First-principles data

| compound | space group | case | functional | remark | result | experiment |
|---|---|---|---|---|---|---|
| TiHf2NbO8 | Cmmm | (100) surface, 10.1 Å film | GGA-PBEsol | - | surface energy 1.10 J/m2 | - |
| β-niobium subcarbide | - | substitutional B impurity at the C site (site 2 of 2), site fraction 1/9 | r2SCAN+SOC | - | energy of substitution 0.97 eV | - |
| MgLa2SnO6 | R-3 | (11-20) surface, 5.7 Å film | MACE-MPA-0 (machine-learned potential) | - | surface energy 0.94 J/m2 | - |
| tetragonal ordered Ta<sub>0.5</sub>Nb<sub>0.5</sub>Rh<sub>3</sub> | #123 | - | LDA | - | density of states N(E) averaged over approximately E<sub>F</sub> ± 0.4 eV 0.633 states/eV per atom | - |
| PbZr<sub>2</sub>C MAX phase | - | neutral Zr-on-Pb antisite defect, relative to the pure elements, supercell of 32 atoms | MACE-MPA-0 (machine-learned potential) | - | defect formation enthalpy ΔH<sub>f</sub> 0.74 eV | - |
| monoclinic PdNiPt<sub>2</sub>Hf<sub>4</sub>Ge<sub>4</sub> | #8 | - | PET-OMat-S (machine-learned potential) | - | S-wave velocity of the polycrystalline material 2.296 km/s; Debye characteristic temperature from elastic data 287.4 K | - |
| triclinic Al<sub>3</sub>Cu<sub>2</sub>Ni<sub>3</sub> | #2 | - | PET-OMat-S (machine-learned potential) | - | cell volume per atom 12.1 A^3/atom | - |
| tetragonal PtFeTa<sub>4</sub> | #124 | neutral Pt-on-Ta antisite defect, 24 atoms per supercell | r2SCAN+rVV10 | - | density of states N(E) averaged over approximately E<sub>F</sub> ± 0.4 eV 0.814 states/eV per atom | - |
| LiLuS2 | R-3m | neutral S vacancy, 28-atom cell | HSE | - | calculated widest band gap in the vicinity of the Fermi level 2.168 eV; calculated electronic gap between occupied and empty levels 0.812 eV | - |
| hexagonal InTi<sub>2</sub>N | #194 | (11-20) face, 6.1 Å thick layer | HSE | - | work function φ 3.38 eV | - |
| hexagonal Ga<sub>2</sub>Mo<sub>2</sub>C | #194 | substitutional Al impurity at the Mo site, site fraction 1/16 | r²SCAN | - | density of states N(E) averaged over approximately E<sub>F</sub> ± 0.4 eV 0.393 states/eV per atom | - |
| trigonal Al<sub>3</sub>PAsSb | #156 | substitutional Si impurity at the Sb site, biaxially strained by +2.4% in the ordered crystal's own (0001) plane, 1 out of 4 | GGA-PBEsol | - | calculated widest band gap in the vicinity of the Fermi level 0.536 eV; calculated electronic gap between occupied and empty levels 0.000 eV | - |
| monoclinic Al<sub>5</sub>Cr<sub>2</sub>Hf | #12 | substitutional Nb impurity at the Hf site, site fraction 1/4 | GGA-PBEsol | doubtful | density of states N(E) averaged over approximately E<sub>F</sub> ± 0.4 eV 0.647 states/eV per atom; spin polarization near the Fermi level 1.65 %; total spin moment m<sub>s</sub> of the cell 0.150 Bohr magnetons; maximum atom-resolved spin moment 2.040 Bohr magnetons | - |
| trigonal Sn<sub>3</sub>Mg<sub>4</sub>Ge<sub>3</sub>O<sub>16</sub> | #156 | neutral vacant Mg site (site 1 of 4), 26 atoms per supercell | r2SCAN+D3(BJ)-ATM | - | total spin moment m<sub>s</sub> of the cell 2 Bohr magnetons; maximum atom-resolved spin moment 0.510 Bohr magnetons | - |
| tetragonal CuBS<sub>2</sub> | #122 | substitutional Rh impurity at the Cu site, site fraction 1/8 | DD-r2SCANH | doubtful | calculated widest band gap in the vicinity of the Fermi level 1.128 eV | CuBS2 (I-42d): optical gap = 3.61 eV (at an unstated temperature, by diffuse reflectance, on a powder) |
| CoSn | - | (10-10) film, about 10 Å thick, with Pb for the outermost Sn | GGA-PBEsol | - | calculated band gap 0.00 eV | - |
| orthorhombic Al<sub>2</sub>AgSrSi | #44 | (010) face, 4.4 Å thick layer | HSE | doubtful: it includes the strain energy of another functional's geometry | surface energy 0.89 J/m2 | - |
| tetragonal SnPt<sub>2</sub>MgSr | #119 | - | r²SCAN | - | formation energy per atom -0.88 eV atom⁻¹ | - |
| tetragonal AuIrSr<sub>4</sub> | #123 | (101) face, 16.9 Å thick layer | r²SCAN | - | density of states N(E) averaged over approximately E<sub>F</sub> ± 0.2 eV 0.399 states/eV per atom | - |
| Ga8P7As | P3m1 | neutral P vacancy (site 6 of 7), 48-atom cell | HLE16 | - | calculated electronic gap between occupied and empty levels 0.000 eV | - |
| monoclinic Au<sub>8</sub>Ni<sub>4</sub>Ca | #12 | substitutional Cu impurity at the Au site (14-fold site), site fraction 1/16 | HSE | - | density of states N(E) averaged over approximately E<sub>F</sub> ± 0.4 eV 0.403 states/eV per atom | - |
| Ca2MgSe3 | Immm | - | GGA-PBEsol | - | harmonic mean of the directional hole effective masses 0.376 m_e; Voigt–Reuss–Hill shear modulus 35.18 GPa; Young's modulus E in the Hill approximation 87.04 GPa; Poisson's ratio (Voigt–Reuss–Hill average) 0.237; longitudinal sound velocity v<sub>l</sub> (polycrystalline) 5.054 km/s | - |
| rhombohedral RuLiO<sub>3</sub> | #167 | substitutional Ca impurity at the Li site, site fraction 1/8 | r²SCAN | doubtful: the cell's symmetry or starting geometry may have kept it from a lower structure | average nearest-neighbor distance at the 3-coordinate dopant site 2.166 Å | - |
| monoclinic Zn<sub>3</sub>Mg<sub>3</sub>S<sub>5</sub>Se | #8 | - | HSE | - | cell volume per atom 21.9 A^3/atom | - |